formula, symmetry, theory, mean atomic volume [Å³/atom], measured
hexagonal N1 W3, "P6₃22, no. 182", BEEF-vdW, 13, -
trigonal Se2 Ta1 Te2 W1, "P3m1, no. 156", rVV10, 25, -
hexagonal Ag1 Ni2 Sn1, "P6₃/mmc, no. 194", LAK, 16, -
tetragonal Mo1 Pt3, "P4/mmm, no. 123", r²SCAN, 15, -
Cu3TaS3Te, R3m, PET-OMat-S (machine-learned potential), 22, -
orthorhombic Ag1 Na1 Rb2 Te4 Ti1, "C222, no. 21", LAK, 39, -
PtPdPb, C2/m, GGA-PBEsol, 18, -
Z phase (NbCrN), -, r²SCAN, 11, volume 11.36 Å³/atom (diffraction)